r2SCAN+U predicts that zincochromite (ZnCr2O4) has an enthalpy of formation of -2.26 eV/atom. Experiment gives it a formation enthalpy of -1548.1 kJ/mol (298 K).
DFT-r2SCAN gives WPt3Zn (#44) (spin-paired calculation) a bulk modulus of 251 GPa.
DFT-PBE gives Ca3GeN (#221) a cell volume per atom of 22.3 A^3/atom. When it is measured, the volume is 21.53 Å³/atom (diffraction).
r2SCAN+rVV10 predicts that NHCl (P2) has a cell volume per atom of 15.8 A^3/atom.
DFT-r2SCAN predicts that Tl2TiS3 (#11) has an enthalpy of formation of -0.99 eV/atom.
r2SCAN+U gives WF4 (#139) a cell volume per atom of 12.9 A^3/atom.
DFT-r2SCAN predicts that YCo2Si5 (P4mm) has an enthalpy of formation of -0.46 eV/atom.
DFT-PBE predicts that Li6NH3 (#148) has a computed min. direct gap of 1.74 eV.
PBE+U linear response gives VPS3 (R-3) (transition: Néel) a Curie-Weiss temperature from linear response of -652 K, a magnon bandwidth from linear-response theory of 122 meV and a magnon velocity vm calculated by the linear-response method of 45.3 km/s.
r2SCAN+U predicts that FeAsO4 (#7) has a computed energy band gap of 3.36 eV.
r2SCAN+rVV10 predicts that CsPbBr3 (P-1) has a net magnetic moment μ of 0.00 μB/atom.
DFT-HSE06 gives LaScTeO6 (#149) a cell volume per atom of 14.0 A^3/atom.
DFT-r2SCAN predicts that Cs2Pb2S3 (#166) has a calculated density of 4.36 g/cm^3 and an atomisation energy per atom of 3.15 eV/atom.
r2SCAN+rVV10 predicts that CsNbS3 (Cmc21) has a cell volume per atom of 27.7 A^3/atom.
r2SCAN+rVV10 gives Tl2OsO2Cl4 (#139) a net magnetic moment μ of 0.00 μB/atom.
DFT-r2SCAN gives α-MnS a cell volume per atom of 17.3 A^3/atom. In experiments on it, the volume is 17.82 Å³/atom (diffraction).
DFT-r2SCAN gives LaAg4Sb2 (R-3m) (no spin) a bulk modulus of 73 GPa.
DFT-r2SCAN predicts that Mg4S9 (P1) has an enthalpy of formation of -0.88 eV/atom.
DFT-HSE06 predicts that Hg3AlAsTe3 (R3m) has a computed min. direct gap of 0.56 eV.
DFT-PBE gives Sm3O4Br (#123) (remark: 4f levels left out) a computed min. direct gap of 2.21 eV.
DFT-r2SCAN predicts that Na2SrAs2 (I4/mmm) has a cell volume per atom of 25.4 A^3/atom.
DFT-HSE06 predicts that Hf11Ge5O32 (#3) has a computed energy band gap of 5.67 eV.
DFT-PBE gives BaFeF4 (#36) a cell volume per atom of 15.8 A^3/atom. When BaFeF4 (Cmc21) is measured, the volume is 15.33 Å³/atom (diffraction).
DFT-PBE gives Li6BeSi2 (#156) a net magnetic moment μ of 0.00 μB/atom.
DFT-PBE predicts that CaSc4Si3 (#63) has an enthalpy of formation of -0.65 eV/atom.
DFT-r2SCAN gives Ba3Nb4O13 (#139) (spin-paired calculation) a calculated density of 5.84 g/cm^3 and an atomisation energy per atom of 6.49 eV/atom.
DFT-HSE06 gives PbZrF6 (#67) a computed min. direct gap of 6.57 eV.
r2SCAN+D4 gives NbI3Br (#2) a calculated density of 5.14 g/cm^3 and a decomposition energy (negative if stable) of 4 meV/atom.
r2SCAN+rVV10 gives LiCuNbBr7 (#1) a calculated density of 4.49 g/cm^3, a decomposition energy (negative if stable) of 47 meV/atom and an atomisation energy per atom of 3.27 eV/atom.
r2SCAN+rVV10 gives YInCl4 (P2/c) a calculated density of 3.18 g/cm^3, a decomposition energy (negative if stable) of 50 meV/atom and an atomisation energy per atom of 4.14 eV/atom.
DFT-HSE06 gives Th2ZrO6 (#44) a computed energy band gap of 5.42 eV.
DFT-r2SCAN predicts that NbIn9 (#129) has a cell volume per atom of 25.1 A^3/atom.